Simulation summary

At the GW (G₀W₀@HSE06) level, scheelite lanthanum niobate (-3% axial strain in the [001] direction) shows a calculated band gap of 6.4 eV. In experiments on unstrained LaNbO4 (monoclinic fergusonite, C2/c), the band gap is 4.35 eV (powder, UV-vis diffuse reflectance).
According to r²SCAN+D3(BJ), Lu5 N4 [R-3m, No. 166] has a density of states N(E) averaged over approximately E_F ± 0.2 eV of 0.319 states/eV per atom.
At the GGA-PBEsol level, beryllium peroxide (BeO2) [Pa-3, No. 205] ((001) plane strained biaxially by +2%) shows a static dielectric constant ε_0 of 17.
At the HISS level, C1 Ge2 Si4 Sn1 [Cm, No. 8] ((001) plane strained biaxially by -1.5%) shows a V/N of 19 Å3/atom.
At the optB86b-vdW level, Cs1 H4 Pd1 Rb1 [P-4n2, No. 118] shows a V/N of 22 Å3/atom.
At the HSE level, B2 nickel monoaluminide (+2% axial strain in the [110] direction) shows a calculated band gap of 0.0 eV. When unstrained NiAl (CsCl structure, Pm-3m) is measured, the band gap is 0 eV (metallic, no gap).
At the HSE level, Pd3 V1 [Fmmm, No. 69] (remark: doubtful) shows a V/N of 15 Å3/atom. In the lab, Pd3 V1 (I4/mmm) shows a volume of 14.34 Å³/atom (diffraction).
According to PET-OMat-S (machine-learned potential), Cd1 I6 Sr2 [C2/m, No. 12] (remark: doubtful: it includes the strain energy of another functional's geometry) has a heat of formation of -1.4 eV atom⁻¹.
At the r²SCAN level, Sc2 Se1 Te3 Zn1 [P1, No. 1] shows a static dielectric constant ε_0 of 10.
At the PET-MAD-S 1.6 (machine-learned potential) level, CdZnSn [P63mc] shows a V/N of 22 Å3/atom.
According to GGA-PBEsol, Ca1 O2 Sr1 [P4/nmm, No. 129] ((2,2) superlattice) has a B_0 of 104 GPa.
At the SCAN+rVV10 level, Mo2 Se2 Te4 W1 [P3m1, No. 156] ((0001) plane strained biaxially by -1%) shows a V/N of 24 Å3/atom.